[PBEsol] Ca6Mg2O (space group Fm-3m): volume per atom = 29 Å³ per atom
[r²SCAN] orthorhombic Mn5Hg2S6Se (space group Imm2) (remark: not the ground state): volume per atom = 24 Å³ per atom
[r²SCAN] delta-WN, (10-10)-plane biaxial strain: +2%: volume per atom = 10 Å³ per atom; vs measured: unstrained WN (P-6m2): volume 10.23 Å³/atom (diffraction)
[r²SCAN] cubic Mg4SiGeO8 (space group F-43m): volume per atom = 10 Å³ per atom
[OFR2] β-TeO3, +3% axial strain in the [0001] direction: volume per atom = 12 Å³ per atom; vs measured: unstrained TeO3 (R-3c): volume 11.35 Å³/atom (diffraction)
[r²SCAN+rVV10] BaSrSn2N4 (space group I-4), -0.5% uniaxial strain along [110]: volume per atom = 18 Å³ per atom
[BEEF-vdW] orthorhombic TaCo (space group Cmcm): volume per atom = 14 Å³ per atom
[PBEsol] orthorhombic TaTiCo4Al4 (space group Cmmm): volume per atom = 13 Å³ per atom
[r²SCAN+rVV10] monoclinic CdHg5Se2Te4 (space group Cm), under 2 GPa: volume per atom = 31 Å³ per atom
[PBEsol] orthorhombic Sc2Ni2Ga (space group Immm): volume per atom = 15 Å³ per atom
[PBEsol] cubic BaSrTlTaO6 (space group F-43m): volume per atom = 15 Å³ per atom
[optB88-vdW] rhombohedral GeBiTe3 (space group R-3): volume per atom = 34 Å³ per atom
[HSE06] stannite-type CuMn2InSe4, (001)-plane biaxial strain: -2.25%: volume per atom = 25 Å³ per atom
[HSE06] tetragonal Au4Cu (space group I4/mmm): volume per atom = 16 Å³ per atom
[PBEsol] tetragonal Lu6Pb3O2 (space group I4/mmm): volume per atom = 23 Å³ per atom
[HISS] orthorhombic NiAsSe (space group Pmn21): volume per atom = 17 Å³ per atom; vs measured: NiAsSe (P213): volume 16.66 Å³/atom (diffraction)
[MACE-MPA-0 (machine-learned potential)] tetragonal Sn2PbSi (space group I-42d): volume per atom = 33 Å³ per atom
[r²SCAN+D3(BJ)] trigonal Ba2SH2 (space group P-3m1), under 1.5 GPa: volume per atom = 25 Å³ per atom
[r²SCAN] tetragonal Ru3ZnSiGe (space group I4/mmm): volume per atom = 13 Å³ per atom
[MACE-MPA-0 (machine-learned potential)] orthorhombic Na2Pd3O4 (space group Immm), -1% axial strain in the [001] direction: volume per atom = 12 Å³ per atom
[PBEsol] tetragonal Ta2Au3 (space group P4/nmm): volume per atom = 17 Å³ per atom
[HSE12] monoclinic Ge4Si3C (space group Pm), (100)-plane biaxial strain: -3.6%: volume per atom = 17 Å³ per atom
[r²SCAN+rVV10] orthorhombic Mo3Mn3Ir3Si2Ge (space group Imm2) (remark: doubtful): volume per atom = 14 Å³ per atom
[GFN1-xTB (tight binding)] tetragonal ordered GaP0.25As0.75 (space group P-4m2): volume per atom = 24 Å³ per atom
[PBEsol] tetragonal Sr4SbBiO (space group I4mm): volume per atom = 30 Å³ per atom
[AM05] tetragonal KCsLi2S2 (space group P4mm): volume per atom = 25 Å³ per atom
[r²SCAN] rhombohedral BaSrAsI (space group R3m): volume per atom = 39 Å³ per atom
[PET-OMat-S (machine-learned potential)] rhombohedral Eu3MgSe2Te2 (space group R3m): volume per atom = 30 Å³ per atom
[LDA] wurtzite MnTe (remark: not the ground state): volume per atom = 30 Å³ per atom; vs measured: MnTe (P63/mmc): volume 25.20 Å³/atom (diffraction)
[HSE06] orthorhombic Ta2NbTiN4 (space group Pmm2): volume per atom = 10 Å³ per atom
[PBEsol] monoclinic Cs3KAu2AsP (space group Pm): volume per atom = 33 Å³ per atom
[HSE06] tetragonal Ba2SbZnN (space group P4/mmm): volume per atom = 28 Å³ per atom